Simulation summary

Crystal, Symmetry, Case, Method, Remark, Result, experiment
Ag2InGaTe2Se2, C2, -, a search for surface states (r²SCAN+rVV10), may differ on a face or cut of like energy, calculated extension of empty surface states into the gap from the conduction band edge 0.00 eV; calculated energy by which filled surface states extend into the bandgap 0.00 eV; calculated energy range of the band gap covered by surface states 0.00 eV, -
monoclinic Zr2Ni6Cu(110), C2/m, NSP calculation, r²SCAN, -, γ_surf 2.33 J/m2, -
orthorhombic PbHf2O5(130), Cmmm, -, r²SCAN, perhaps lowered by a distortion, γ_surf 0.85 J/m2, -
tetragonal Rb3Ge4, P-4, -, r²SCAN, -, net magnetization 0.04 μ_B/atom, -
cubic Fe2CoSn, F-43m, point defect B_i, r²SCAN, -, binding energy (BE) of one additional B atom -1.39 eV; relaxation volume of one B interstitial 8.4 Å³; change in total magnetic moment of the cell on adding one B atom -0.67 μ_B, -
orthorhombic PaMnSi, Pnma, -, r²SCAN, -, modulus of elasticity in shear 66 GPa; Young modulus 163 GPa, -
Ca6SnO8, Fm-3m, Bi on Ca's site, a hydrogen-like model (on r²SCAN's band mass), a hydrogen-like estimate, depth of the defect donor level from the conduction band edge (HSE06 hybrid functional) 0.05 eV, -
orthorhombic Pr2Pt4Zn3, Cmce, -, r²SCAN+rVV10, -, formation energy per atom -0.90 eV per atom, -
monoclinic La8Bi3Sb3, C2, -, r²SCAN, -, maximum magnetic moment on an individual atom 0.23 μ_B; Js 0.10 T; spin polarization ratio at the Fermi energy (absolute value) 21 %; energy gain of the FM state over the most stable alternative spin configuration 5 meV per magnetic atom, -
CaNi2Si3, C2/m, -, r²SCAN, -, formation energy per atom -0.53 eV per atom, -
2H-CuScO2, -, -, r²SCAN, -, calculated band-gap energy 2.57 eV, CuScO2 (phase not stated): band gap = 3.5 eV
orthorhombic ZrAuZn2, Cmcm, -, r²SCAN, -, formation energy per atom -0.42 eV per atom, -
rhombohedral Au3Tl3P2, R-3m, -, r²SCAN+rVV10, with most of the surface rearranged, elongation of the equilibrium morphology 1; flatness of the Wulff polyhedron 1.67; surface area fraction of the dominant form on the equilibrium crystal shape 25 %; weighted surface energy of the Wulff shape 0.50 J/m2; E_f of a 5 nm nanoparticle 0.081 eV per atom; equilibrium morphology sphericity 0.91, -
tetragonal SrCu2O2, I41/amd, -, an optimally tuned hybrid (PBE-based), -, tuned short-range Hartree–Fock exchange fraction 27.8 %; Wannier function spread (tuning orbital) 0.90 Å², -
tetragonal Ca2Au2Hg, P4/mbm, -, r²SCAN+rVV10, -, modulus of elasticity in shear 17 GPa; Young modulus 46 GPa, -
orthorhombic ZrTi2VC4, Cmmm, -, r²SCAN, -, bulk modulus B 265 GPa, -
tetragonal Sm2BiO2, I4/mmm, -, r²SCAN+rVV10, -, modulus of elasticity in shear 38 GPa; Young modulus 97 GPa, -
trigonal Li2ZrBr6, P-31m, -, HSE, -, calculated direct gap Eg^dir 3.87 eV; calculated Eg (with SOC) 3.63 eV, -
tetragonal Ho2CdSb4, P-4m2, -, r²SCAN+rVV10, 4f moments left out, net magnetization 0.00 μ_B/atom, -
monoclinic ZrCu, Cm, -, r²SCAN, -, density 7.40 g cm⁻³; formation energy ΔEcp relative to the most competing phases 21 meV per atom; atomisation energy per atom 4.93 eV per atom; density of states at the Fermi level 0.87 per eV per atom, "ZrCu (amorphous, metallic glass): density = 7.33 g/cm³"
tetragonal Sr4Sb2Te, I-42d, -, HSE, -, calculated direct gap Eg^dir 2.00 eV; calculated Eg (with SOC) 1.79 eV; density 4.80 g cm⁻³; formation energy ΔEcp relative to the most competing phases -23 meV per atom, -
monoclinic Pt5Ge, C2/m, -, LDA, -, net magnetization 0.00 μ_B/atom, -
orthorhombic AgHgPO4, Fdd2, point defect Al_P, "the study of a defect (r²SCAN, against HSE06's band edges, with one trapped carrier's self-interaction removed)", -, mid-gap defect formation energy in the most favourable chemical-potential limit 4.01 eV, -
orthorhombic Ba3BP3O12, Ibca, -, r²SCAN, -, V/N 14.9 Å^3/atom, volume = 14.84 Å³/atom (diffraction)
monoclinic NaNbO2F2, P21/c, -, r²SCAN+rVV10, -, V/N 12.9 Å^3/atom, -
monoclinic Mg5CdS6(10-1), C2/m, -, r²SCAN+rVV10, -, IP 5.51 eV, -
trigonal Ba24Zr5MoO36(111), P-3, -, r²SCAN, -, γ_surf 0.76 J/m2, -
cubic double perovskite Ba2YMoO6, -, point defect Vac_O^{×}, r²SCAN, -, total magnetic moment difference (cell with one vacancy minus perfect cell) 2 μ_B, -
orthorhombic Ni2BiS, Fmm2, -, r²SCAN+rVV10, -, modulus of elasticity in shear 15 GPa; Young modulus 42 GPa, -
tetragonal BaAg6Sn2(001), P4/mmm, -, the study of adsorption in HSE06 (starting from r²SCAN+rVV10's structures), -, adsorption energy E_ads of H at the HSE06 level 0.33 eV, -
tetragonal Bi2OS2, P4/nmm, start: r²SCAN, G0W0@r²SCAN, -, lowest direct QP gap from one-shot GW starting from r2SCAN 1.29 eV; direct QP gap minus fundamental QP gap (G_0W_0 from r2SCAN) 0.00 eV, "band gap = 0.99 eV (tetragonal layered, CeOBiS2 type, powder, diffuse reflectance)"
LaPrAl, P63/mmc, -, "r²SCAN, from the Fermi surface", -, average plasma frequency ωp 3.32 eV, -